First-principles data

Compound; Space group; System; Theory; Remark; Result; experiment
monoclinic Ge4SSe5Sn4Te2; Pm; -; optB88-vdW; -; volume 28.6 Å^3/atom; -
hexagonal InS (indium(II) sulfide); P63/mmc; -; HSE06@PBE; -; calculated smallest valence-to-conduction band gap at the same k-point 1.553 eV; InS (Pnnm): smallest direct gap = 2.45 eV (single crystal, 290 K, electroreflectance)
BaSrHf2O6; Cmmm; Fe substituting for Hf, 25% Fe; PBE; -; "total spin magnetic moment of the cell 4 Bohr magnetons; largest atomic spin magnetic moment 3.130 Bohr magnetons"; -
anti-NiAs-type niobium(III) nitride; -; -; PET-OMAD-S (machine-learned potential); -; heat of formation -1.34 eV/atom; NbN (phase not stated): formation enthalpy = -237.42 kJ/mol (298 K)
monoclinic SSeTa; P21/m; freestanding sheet, 5-layer-thick film; rev-vdW-DF2; -; N(E) within ~0.2 eV of EF 0.476 states/eV per atom; -
tetragonal Ge2HfO8Zr; P422; neutral O-site vacancy, 24-atom simulation cell, with respect to the elemental phases; PBEsol; -; E_f 4.17 eV; -
body-centered cubic gold; -; (1 1 1) facet, thickness t = 16.2 Å; PBE; -; "average nearest-neighbor distance 2.795 angstrom; slab thickness between the outermost nuclei 14.81 angstrom; closest atom–atom distance 2.729 angstrom"; -
Fe2W2Ni; Cmmm; -; PBE; -; N(E) within ~0.4 eV of EF 1.004 states/eV per atom; -
4Hc-TaSe2; P63mc; sheet, 1 layer; LDA; -; electron work function 5.63 eV; TaSe2 (P63/mmc): work function = 5.5 eV (film, 4 layers, in-situ ultraviolet photoemission)
InMn2AlGe2; P4mm; -; PET-OMat-S (machine-learned potential); -; "Hill-averaged shear modulus GH 50.24 GPa; aggregate Young's modulus Y (VRH) 126.5 GPa; c11 133.0 GPa; c12 77.68 GPa; c13 42.24 GPa; c33 199.8 GPa"; -
orthorhombic AlCu2GaO4; Pnnm; -; PBEsol; -; Debye temperature ΘD from the average sound velocity 537.3 K; -
ScGa3Al2N6; Cm; C substituting for N (next to 2 Ga and 2 Sc), 8.33% C; HSE06; doubtful; calculated maximum bandgap in the neighbourhood of the Fermi energy 1.795 eV; -
triclinic SSe2; P1; -; PBE+D3(BJ); -; volume 23.9 Å^3/atom; -
tetragonal HfNbO8VZr; I-4; -; AM05; doubtful: it includes the strain energy of another functional's geometry; energy of mixing ΔE_mix (reference states: VHf2NbO8 and VZr2NbO8, both in space group I-4) 0.427 meV/atom; -
orthorhombic B4OsRu; Pmm2; (1 1 0) facet, thickness t = 4.9 Å; r2SCAN; -; E_surf 2.27 J m⁻²; -
triclinic CN7Zr8; P-1; O substituting for N (site 2 of 4), sublattice concentration 1/14; PBEsol; doubtful: it includes the strain energy of another functional's geometry; energy of substitution -1.23 eV; -
hexagonal ordered Ge1.5Si1.5N4; P-6; In substituting for Ge, sublattice concentration 1/6; PBE; -; "cell parameter a 7.995 angstrom; unit cell dimension c 3.055 angstrom; average distance from the impurity site to the 4 nearest atoms 2.048 angstrom; relative change in volume per atom 3.322 %"; -
trigonal Ge3Si8Sn; P3m1; neutral Li in an interstitial position, 36-atom supercell; PBE0; -; "calculated maximum bandgap in the neighbourhood of the Fermi energy 0.742 eV; calculated highest occupied to lowest unoccupied eigenvalue gap 0.000 eV"; -
CsCl-type CoFe; -; Ru substituting for Co, doped with 6.25% ruthenium; PBE; -; "cell parameter a 2.852 angstrom; average distance from the impurity site to the 8 nearest atoms 2.514 angstrom; relative change in volume per atom 1.097 %"; -
orthorhombic As3BGa2; Imm2; (1 0 0) facet, thickness t = 3.8 Å; PBE; -; "average nearest-neighbor distance 2.167 angstrom; slab thickness between the outermost nuclei 2.378 angstrom; closest atom–atom distance 2.008 angstrom"; -
rhombohedral Br3CsI3RbS; R3m; -; PBE; -; calculated Eg 0.68 eV; -
AgAu4; -; (001) slab, film thickness ~7 Å, {110}-oriented with respect to the parent cubic axes, Pt in place of the outermost Au; r2SCAN; -; N(E) within ~0.2 eV of EF 0.598 states/eV per atom; -
hexagonal CuNi; P-6m2; (11-20) facet, thickness t = 7.4 Å; PBE; doubtful; "N(E) within ~0.2 eV of EF 0.930 states/eV per atom; spin polarization around the Fermi energy -55.42 %"; -
monoclinic ordered PbS0.75Te0.25; C2/m; (1 0 0) facet, thickness t = 7.1 Å; PBE; -; E_surf 0.53 J m⁻²; -
Mo2Nb; -; (10-10) slab, around 12 Å thick, {211} surface in the parent cubic setting; LDA; -; N(E) within ~0.2 eV of EF 0.743 states/eV per atom; -
orthorhombic GaLiSSe; Pmn21; (1 0 0) facet, thickness t = 5.8 Å; PET-OMat-S (machine-learned potential); -; E_surf 0.27 J m⁻²; -
epsilon-iron monosilicide; -; (0 0 1) facet, thickness t = 4.4 Å; HSE06; -; calculated Eg 0.00 eV; bulk FeSi (cubic, P213): band gap = 0.06 eV (single crystal, electrical resistivity)
tetragonal Li4NH (lithium nitride hydride); I41/a; (1 1 0) facet, thickness t = 6.8 Å; r2SCAN; -; calculated Eg 2.11 eV; -
orthorhombic Sb2Se3 (antimony(III) selenide); Pnma; freestanding sheet, 2-layer-thick film; LDA; -; conduction band minimum below the vacuum level 4.57 eV; Sb2Se3 (Pnma): electron affinity = 4.15 eV
trigonal As2In3Sb; P3m1; (11-20) facet, thickness t = 8.8 Å; MACE-MPA-0 (machine-learned potential); -; E_surf 0.40 J m⁻²; -
gamma-CuBr; F-43m; (110) surface, 6.1 Å film; HSE06; -; calculated smallest valence-to-conduction band gap at the same k-point 2.732 eV; bulk CuBr (F-43m): band gap = 3.08 eV (direct)
Mg2CdZn2CuO6; Cm; -; MACE-MPA-0 (machine-learned potential); -; K0 114 GPa; -